## Pt2Sn2S7Te (Cm, #8), +1.8% [001]/[010] shear strain
HSE results
remark: without LO-TO splitting
highest zone-center phonon frequency: 345 cm-1

## ZnCd2CaTe4 (R3m, #160)
SevenNet-l3i5+D3(BJ) (machine-learned potential) results
remark: without LO-TO splitting
highest zone-center phonon frequency: 228 cm-1

## Cs2SrOsO6 (Fm-3m), on the lattice of Rb2SrOsO6
r2SCAN+D3(BJ) results
remark: without LO-TO splitting
highest zone-center phonon frequency: 858 cm-1

## purple plague (AuAl2) (Fm-3m, #225)
HSE12+SOC results
remark: without LO-TO splitting
highest zone-center phonon frequency: 264 cm-1

## wurtzite cadmium oxide, +1% uniaxial strain parallel to [1-100]
r²SCAN results
remark: without LO-TO splitting
highest zone-center phonon frequency: 433 cm-1
experimental value: unstrained CdO (rocksalt, Fm-3m): highest zone-centre phonon 262 cm⁻¹ (infrared measurements)

## Cs3F2Br (P-3m1, #164), -3% (10-10) biaxial strain
GGA-PBEsol results
remark: without LO-TO splitting
highest zone-center phonon frequency: 201 cm-1

## tungsten dioxide (Fm-3m, #225), -0.5% (001) biaxial strain
r²SCAN results
remark: without LO-TO splitting
highest zone-center phonon frequency: 562 cm-1

## Au2KCsF8 (Imm2, #44)
HSE results
remark: without LO-TO splitting
highest zone-center phonon frequency: 609 cm-1